ScMn6Ge6 in Immm
functional: DFT-r2SCAN
formation enthalpy: -0.27 eV/atom

Mg(OH)2·2H2O in No. 119
functional: r²SCAN+D3
formation enthalpy: -1.39 eV/atom

NaTaSe2 in No. 194
functional: r²SCAN+rVV10
volumetric mass density: 7.56 g/cm³
E_compound − E_competing phases: 15 meV/atom
crystal binding energy relative to isolated atoms: 4.81 eV/atom

AuTe2Cl in No. 63
functional: r²SCAN+rVV10
average volume per atom: 27.1 Å3/atom
measured: volume 26.16 Å³/atom (diffraction)

Sc2ZrCu2Si3 in Cmcm
functional: DFT-PBE
formation enthalpy: -0.70 eV/atom

Y6CoBi2 in P-62m
functional: DFT (LDA)
formation enthalpy: -0.55 eV/atom

Zr3Si2O4 in No. 139
functional: DFT-PBE
volumetric mass density: 5.25 g/cm³
E_compound − E_competing phases: 194 meV/atom
crystal binding energy relative to isolated atoms: 6.77 eV/atom
electronic DOS g(EF): 0.38 per eV per atom

SrMn2H6 in No. 191
functional: DFT-r2SCAN
average volume per atom: 10.2 Å3/atom

B2O3 in No. 41
functional: a learned potential, on a structure that the potential relaxed and DFT didn't
V_MLIP (MLIP-relaxed geometry, not DFT-relaxed): 10.27 Å3/atom
MLFF formation energy E_form of the MLFF-optimised structure without DFT re-optimisation: -2.633 eV/atom
MLIP energy above competing phases (MLIP-relaxed structure, no DFT relaxation): 53 meV/atom
measured: B2O3 (P3121): volume 9.05 Å³/atom (diffraction); B2O3 (phase not stated): formation enthalpy -1273.5 kJ/mol (298.15 K)

Ba2CrOsO6 in R-3m
functional: DFT-r2SCAN
calculated smallest direct gap: 1.56 eV

Th3UO8 in No. 166
functional: DFT-r2SCAN
volumetric mass density: 10.21 g/cm³
E_compound − E_competing phases: 7 meV/atom
crystal binding energy relative to isolated atoms: 7.89 eV/atom

AgAu(CN)2 in Immm
functional: DFT-HSE06
calculated electronic band gap: 2.45 eV

AgNO2 in No. 44
functional: DFT-HSE06
calculated electronic band gap: 2.72 eV

NaNbCl6 in No. 149
functional: r²SCAN+rVV10
average volume per atom: 26.8 Å3/atom
measured: NaNbCl6 (P21/c): volume 26.04 Å³/atom (diffraction)

MnSiO4 in No. 65
functional: r²SCAN+U
average volume per atom: 8.5 Å3/atom

KReO4 in No. 63
functional: DFT-r2SCAN
calculated smallest direct gap: 4.83 eV